First-principles data

Formula, Space group, Theory, Mean atomic volume [Å³ per atom], lab value
GeSiTe3, P-31m, r2SCAN+rVV10, 29.0, -
vanadium dioxyfluoride, P2/c, r2SCAN+rVV10, 14.8, -
NiMnSn2O6 (nickel manganese tin oxide), R-3, r2SCAN+U, 11.6, -
thulium oxysulfide, P-3m1, r2SCAN+rVV10, 15.4, volume = 15.83 Å³/atom (diffraction)
La2ScGaO6 (lanthanum scandium gallium oxide), P21/c, r2SCAN, 12.6, -
Sc3Bi2N2 (scandium bismuth nitride), R-3m, r2SCAN+D4, 18.6, -
Ba9Nb10O30 (barium niobium oxide), P-1, r2SCAN, 13.9, -
SrSnTe2 (strontium tin telluride), Pmn21, r2SCAN, 35.8, -
Na3Sc8Zr3S16 (sodium scandium zirconium sulfide), R3m, r2SCAN, 20.1, -
rhombohedral Sn2K2O3, R-3m, r2SCAN+rVV10, 20.8, volume = 21.28 Å³/atom (diffraction)
MgAl2Se4, R-3m, optB86b-vdW, 24.2, -
CsSi3BP4, P1, vdW-DF-cx, 23.0, -
NaSr3Mn4O12 (sodium strontium manganese oxide), P-3m1, r2SCAN, 11.4, -
ThB2C, R-3m, r2SCAN, 12.4, -
Zr11N12 (zirconium nitride), R-3m, r2SCAN, 12.4, -
intermetallic V3IrAl2, P6/mmm, PBEsol, 13.8, -